First-principles data

LDA predicts that a neutral La vacancy defect (Vac_La) (site 2 of 5) in BiLa14Mg (P4/mmm, no. 123) (32 atoms per supercell) has an average DOS within approximately ±0.4 eV of the Fermi level of 1.370 states/eV per atom.
GGA-PBEsol predicts that a (100) thin film of potassium manganese trifluoride (KMnF3) (~9 Å thick, outermost F replaced by H) has a maximum local spin moment of 4.335 Bohr magnetons.
GGA-PBEsol predicts that the (100) facet of Rh2KP2 (I4/mmm, no. 139) (5.8 Å thick film) has a work function Φ of 4.16 eV.
HSEsol gives the (010) facet of WHfMn2O8 (Cmmm, no. 65) (7.0 Å thick film) (remark: not the ground state) a maximum local spin moment of 3.498 Bohr magnetons.
HSE predicts that the (001) surface of CaPbO3 (Pnma) (11.3 Å film) has a calculated energy band gap of 1.69 eV.
PET-OMat-S (machine-learned potential) predicts that Pd2Ni3Ir (Amm2, no. 38) has a cell volume per atom of 13.2 Å3/atom.
r²SCAN predicts that Cu at the Ta position (Cu_Ta) in alpha-ditantalum carbide (P-3m1, no. 164) (site fraction 1/18) has a substitutional energy of 3.31 eV.
r²SCAN predicts that Au4Cd3MgBa3 (Cm, no. 8) has a mean interatomic distance between magnesium and its 10 nearest neighbouring atoms of 3.197 angstrom and a mean interatomic distance between cadmium and its 10 nearest neighbouring atoms of 3.244 angstrom.
GGA-PBEsol gives Ir at the Fe position (Ir_Fe) in B20 iron monosilicide (site fraction 1/16) (remark: doubtful) a substitutional energy of 0.17 eV.
MACE-MPA-0 (machine-learned potential) predicts that Fe4Co6Ni5Pd (P1) has a cell volume per atom of 11.6 Å3/atom.
evGW0@r2SCAN predicts that Sc at the Ga position (Sc_Ga) in digallium pentatelluride (Ga2Te5) (I4/m, no. 87) (site fraction 1/8) has a calculated largest energy gap near the Fermi level of 1.716 eV and a calculated energy gap between occupied and unoccupied states of 1.716 eV. Experimentally, Ga2Te5 (I4/m) has a smallest direct gap of 1.36 eV (film, optical absorption corrected for scattering).
GGA-PBEsol predicts that Pd3Co5 (P3m1, no. 156) has a cell volume per atom of 12.2 Å3/atom.
optB86b-vdW gives vanadium at the Cr position in CrTi2CN2 (I4mm, no. 107) (with 20% vanadium) (remark: not the ground state; doubtful) an average DOS within approximately ±0.4 eV of the Fermi level of 0.370 states/eV per atom, a spin polarisation near the Fermi level of -3.22 %, a net spin magnetization integrated over the cell of 7.103 Bohr magnetons and a maximum local spin moment of 2.165 Bohr magnetons.
v2-sregTM predicts that the (10-10) facet of VHf2C3 (P-3m1, no. 164) (5.5 Å thick film) has an average DOS within approximately ±0.2 eV of the Fermi level of 0.302 states/eV per atom.
r²SCAN gives RhFe4Zr5 (P4/mmm, no. 123) an average DOS within approximately ±0.2 eV of the Fermi level of 0.591 states/eV per atom, a spin polarisation near the Fermi level of 19.69 % and a maximum local spin moment of 1.322 Bohr magnetons.
HSE predicts that a (001) thin film of PtIr (~8 Å thick, outermost Ir replaced by Rh) has a calculated energy band gap of 0.00 eV.
GGA-PBEsol gives PdNbGe (Pnma, no. 62) a transverse acoustic velocity vT in polycrystalline form of 2.675 km/s and a Debye temperature from elastic wave velocities of 358.4 K.
optB88-vdW gives Nb6Ag3Hg (Amm2) (remark: doubtful: it includes the strain energy of another functional's geometry) an enthalpy of mixing ΔH_mix from the I4/mmm end members Nb3Ag2 and Nb3Hg2 of -15.29 meV per atom.
HSE predicts that AlRbPH (P6_3mc, no. 186) has a lattice constant a of 3.969 angstrom, a c of 12.77 angstrom, a crystallographic density Dx of 2.753 g cm⁻³, a mean NN distance of 2.107 angstrom and a shortest interatomic distance d_min of 1.660 angstrom.
HSE gives the (11-20) surface of Y4SeS2 (R-3m) (9.6 Å film) an average DOS within approximately ±0.2 eV of the Fermi level of 0.567 states/eV per atom.
HSE gives a neutral Na vacancy (site 1 of 2) in Na2CdGeSe4 (I-4) (32-atom cell) (remark: doubtful: the moment doesn't fit the electron count, so bands are partly filled on this k-mesh) a calculated largest energy gap near the Fermi level of 2.385 eV, a calculated energy gap between occupied and unoccupied states of 0.000 eV, a net spin magnetization integrated over the cell of 0.750 Bohr magnetons and a maximum local spin moment of 0.044 Bohr magnetons.
GGA-PBEsol predicts that indium zinc sulfide (ZnIn2S4) (P-42m, no. 111) has a calculated energy band gap of 1.46 eV. Experimentally, ZnIn2S4 (phase not stated) has a band gap of 2.6 eV (single crystal, photoelectric measurements).
vdW-DF3-opt2 gives the (100) facet of SnAuSb2 (Cmmm, no. 65) (8.8 Å thick film) (remark: doubtful: it includes the strain energy of another functional's geometry) an E_surf of 0.58 J/m2.
HSEsol gives the (10-10) facet of OsScGe (P-62m, no. 189) (18.0 Å thick film) a calculated energy band gap of 0.00 eV.
HSE gives the (001) facet of CdRb2O2 (Pbcn, no. 60) (12.6 Å thick film) a calculated energy band gap of 2.37 eV.
HSE gives the (110) facet of In4AgMg5 (P4/mmm, no. 123) (4.6 Å thick film) (remark: doubtful: it includes the strain energy of another functional's geometry) an E_surf of 0.65 J/m2.
GGA-PBEsol predicts that barium digermanide (BaGe2) (P4_332, no. 212) (remark: doubtful: the gap is so narrow that the bands may be crossed or inverted) has a calculated energy band gap of 0.03 eV. When BaGe2 (orthorhombic, Pnma) is measured, the band gap is 1.0 eV.
GGA-PBEsol gives AlCo2Ta (Fm-3m, no. 225) an average DOS within approximately ±0.4 eV of the Fermi level of 0.535 states/eV per atom, a spin polarisation near the Fermi level of 0.48 % and a maximum local spin moment of 0.988 Bohr magnetons. Experimentally, AlCo2Ta (Fm-3m) has an ordered moment of 0.75 μB (for Co).
HSE gives Bi substituting for Hg (site 1 of 4) in MgCd3Hg4Te8 (Pm) (1 in 8) a calculated largest energy gap near the Fermi level of 0.796 eV and a calculated energy gap between occupied and unoccupied states of 0.000 eV.
HSE gives Ca at the Sr position (Ca_Sr) (16-fold site) in Ag11Sr3 (C2/m, no. 12) (site fraction 1/6) a substitutional energy of 0.04 eV.
SevenNet-l3i5 (machine-learned potential) predicts that MnCr2V (F-43m, no. 216) has a min. optical phonon freq. at Γ (imag. as negative) of 201.0 cm-1.
r2SCAN+SOC gives the (110) facet of MoWNb (C2/m, no. 12) (7.8 Å thick film) a calculated energy band gap of 0.00 eV.